Calculated properties

KLiSn<sub>4</sub>Cl<sub>10</sub> (I422), at 3 GPa by GGA-PBEsol -> mean atomic volume 22.6 Å3/atom
Ba3OS2 (P-3m1), P3m1 order with 33% unlike pairs by PBEsol+D3 -> calculated electronic band gap 2.08 eV
TiPtTe<sub>4</sub> (P2/m) by rev-vdW-DF2 -> mean atomic volume 26.6 Å3/atom
ZnCdMnNbO<sub>6</sub> (P1), no spin by r²SCAN -> mean atomic volume 10.6 Å3/atom
C<sub>7</sub>H<sub>5</sub>N<sub>3</sub>O<sub>6</sub> (P-1) by r²SCAN (remark: doubtful) -> CBM effective mass 4.42 m_0
CuMnO<sub>2</sub> (P-1), +1% uniaxial strain along [100], other dimensions held by PBEsol+U -> net magnetization 0.00 μB/atom
Ba<sub>2</sub>Ag<sub>4</sub>InPb<sub>3</sub> (P-4m2) by PET-OMAD-S (machine-learned potential) (remark: without LO-TO splitting) -> highest optical phonon frequency at Γ 139 cm-1
CaMg (Pm-3m) by LDA -> elastic stiffness coefficient c<sub>44</sub> 27.99 GPa, polycrystalline Poisson's ratio ν (Hill average) 0.277, v<sub>L</sub> (polycrystal) 5.127 km s⁻¹, transverse sound velocity v<sub>t</sub> of the polycrystalline aggregate 2.849 km s⁻¹, elastic-constant Debye temperature T<sub>D</sub> 308.4 K
TaNb<sub>2</sub>Mo<sub>8</sub> (C2/m), +2% biaxial strain in the (001) plane by PET-OMat-S (machine-learned potential) -> mean atomic volume 16.7 Å3/atom
27H-SiC (P3m1), +0.5% uniaxial strain along [11-20] by MACE-MPA-0 (machine-learned potential) -> mean atomic volume 10.6 Å3/atom [measured: unstrained SiC (R3m): volume 10.36 Å³/atom (diffraction)]
CeAuOS (Cmme) by OFR2 -> calculated electronic band gap 0.00 eV
Pb<sub>2</sub>Cu<sub>2</sub>Cr<sub>2</sub>TeS<sub>5</sub> (Pm) by PET-OMat-S (machine-learned potential) (remark: without LO-TO splitting) -> highest optical phonon frequency at Γ 288 cm-1